Calculated properties

DFT-PBEsol gives SnPb2Se2Te in I4mm a lowest optical phonon at the zone centre (negative if imaginary) of -47.26 cm⁻¹.
SevenNet-l3i5 (machine-learned potential) predicts that FeCo in P-6m2 (-0.5% (0001) biaxial strain) has a lowest optical phonon at the zone centre (negative if imaginary) of 134.8 cm⁻¹.
DFT-PBEsol gives ZrSiN2O in Cc (with the lattice vectors of GeSiN2O) a lowest optical phonon at the zone centre (negative if imaginary) of 119.3 cm⁻¹.
MACE-MPA-0 (machine-learned potential) predicts that Zr3HfO8 in C222 has a lowest optical phonon at the zone centre (negative if imaginary) of 103.7 cm⁻¹.
Stillinger-Weber (force field) gives Zn6SeSTe4 in P3 a lowest optical phonon at the zone centre (negative if imaginary) of 72.79 cm⁻¹.
PET-OMat-S (machine-learned potential) predicts that MoAlN2 in P-3m1 (with the lattice vectors of VMoN2) has a lowest optical phonon at the zone centre (negative if imaginary) of 216.1 cm⁻¹.
PBE+D3(BJ) gives Ga4TeSe2S in P3m1 a lowest optical phonon at the zone centre (negative if imaginary) of 21.53 cm⁻¹.
r2SCAN+rVV10 predicts that ReSTe in R3m has a lowest optical phonon at the zone centre (negative if imaginary) of 113.6 cm⁻¹.
Experimentally, Al0.5Ga0.5N (alloy, P63mc) has an electronic permittivity of 4.4 (film, in the basal plane, infrared ellipsometry). DFT (LDA) gives GaAlN2 in P3m1 a lowest optical phonon at the zone centre (negative if imaginary) of 184.0 cm⁻¹, a mean electronic relative permittivity of 5.005, a long-wavelength refractive index (mean over directions) of 2.237 and a birefringence (extraordinary less ordinary index) of 0.036.
PET-OMat-S (machine-learned potential) gives cubic CoGe a lowest optical phonon at the zone centre (negative if imaginary) of 128.3 cm⁻¹.
PBE+D3(BJ) gives SrHBr in P4/nmm a lowest optical phonon at the zone centre (negative if imaginary) of 87.24 cm⁻¹, a mean electronic relative permittivity of 3.979, a long-wavelength refractive index (mean over directions) of 1.995 and a birefringence (extraordinary less ordinary index) of 0.010.
r2SCAN+rVV10 predicts that β-PbF2 has a lowest optical phonon at the zone centre (negative if imaginary) of 123.3 cm⁻¹.
DFT-PBE predicts that GaYP2 in P-4m2 has a lowest optical phonon at the zone centre (negative if imaginary) of 68.15 cm⁻¹.
GFN1-xTB (tight binding) predicts that 4H-Ge in P63/mmc (-1.5% biaxial strain in the (10-10) plane) has a lowest optical phonon at the zone centre (negative if imaginary) of 40.03 cm⁻¹.
MACE-MPA-0 (machine-learned potential) gives Al2YScO6 in R3 a lowest optical phonon at the zone centre (negative if imaginary) of 146.1 cm⁻¹.
DFT-PBEsol gives wurtzite ZnSe in P63mc (-0.75% biaxial strain in the (0001) plane) a lowest optical phonon at the zone centre (negative if imaginary) of 48.59 cm⁻¹.
PET-OMat-S (machine-learned potential) predicts that NiRhFe2 in P4/mmm has a lowest optical phonon at the zone centre (negative if imaginary) of 93.55 cm⁻¹.
DFT-PBE gives NbSiC2 in P-4m2 a lowest optical phonon at the zone centre (negative if imaginary) of 195.5 cm⁻¹.
DFT-PBEsol predicts that Cs2PbSnCl6 in P4/mmm has a lowest optical phonon at the zone centre (negative if imaginary) of -30.30 cm⁻¹.
SevenNet-0 (machine-learned potential) predicts that Sc2O2S in I4/mmm has a lowest optical phonon at the zone centre (negative if imaginary) of -67.02 cm⁻¹.
r2SCAN+rVV10 predicts that HfPtS2Se2 in Pm has a lowest optical phonon at the zone centre (negative if imaginary) of 68.66 cm⁻¹.
Measurements on ZrO2 (phase not stated) find an electronic permittivity of 4.8 (refractive index squared) and a refractive index of 2.24. DFT (LDA) gives ZrO2 in Pca21 a lowest optical phonon at the zone centre (negative if imaginary) of 129.3 cm⁻¹, a mean electronic relative permittivity of 5.511 and a long-wavelength refractive index (mean over directions) of 2.348.
DFT-PBEsol gives Al3Ga2Sb5 in C2 a lowest optical phonon at the zone centre (negative if imaginary) of 67.70 cm⁻¹.
MACE-MPA-0 (machine-learned potential) predicts that Ge11C in P3m1 has a lowest optical phonon at the zone centre (negative if imaginary) of 37.37 cm⁻¹.